DFT results

At the MACE-MPA-0 (machine-learned potential) level, orthorhombic tungsten molybdenum carbide (W3MoC4) [Imm2] (-0.75% axial strain in the [100] direction) shows an E(ε) − E(0) of 1.112 meV per atom and a uniaxial stress σ (positive in tension) of -4.646 GPa.
At the PET-OMat-S (machine-learned potential) level, Ni3Cu3Sn2 [Pmm2] shows a bulk elastic modulus of 137 GPa.
According to PET-OMat-S (machine-learned potential), rhombohedral SbFeO3 [R3c] (shear strain of +2.25% between the [11-20] and [0001] directions) has an E(ε) − E(0) of 0.303 meV per atom and a shear stress of 0.292 GPa.
According to MACE-MPA-0 (machine-learned potential), trigonal cadmium mercury selenide (CdHgSe2) [P3m1] has an elastic constant C44 of 11.28 GPa, a polycrystalline Poisson's ratio ν (Hill average) of 0.352, a longitudinal wave velocity of the polycrystalline aggregate of 2.967 km s⁻¹, a vt (polycrystal) of 1.418 km s⁻¹ and an elastic Debye temperature θD of 151.7 K.
At the HSE level, monoclinic Sn4SSe2Te [Pm] shows a theoretical bandgap of 0.83 eV.
At the HSE level, rhombohedral manganese tin chloride (MnSnCl6) [R3] shows a largest local spin magnetic moment μ_spin of 4.545 Bohr magnetons.
At the GGA-PBEsol level, wurtzite CdTe shows an average volume per atom of 34.4 Å3/atom. Experiment gives CdTe (F-43m) a volume of 34.01 Å³/atom (diffraction).
At the GGA-PBEsol level, D019 Ti3Sn [P63/mmc] (at 9 GPa) shows a unit cell dimension a of 5.711 Å, a unit-cell parameter c of 4.607 Å, a calculated density of 6.694 g/cm³, a ⟨dNN⟩ of 2.821 Å, a shortest Sn nearest-neighbour distance of 2.847 Å and a longest Sn bond length in the first coordination shell of 2.856 Å. Experimentally, Ti3Sn (P63/mmc) at ambient pressure has a density of 6 g/cm³. Experimentally, Ti3Sn (hexagonal D0_19, P63/mmc) at ambient pressure has a = 5.916, c = 4.764 Å (literature value).